Simulation summary

* Sr2SnSe5 (P21212): BEEF-vdW cell volume per atom 29 Å^3/atom; vs observed: volume 26.77 Å³/atom (293 K, diffraction)
* Pd₂ZrSn (Fm-3m): PET-MAD (a learned potential that was trained on r2SCAN), at its own relaxed structure and not DFT's cell volume per atom 18 Å^3/atom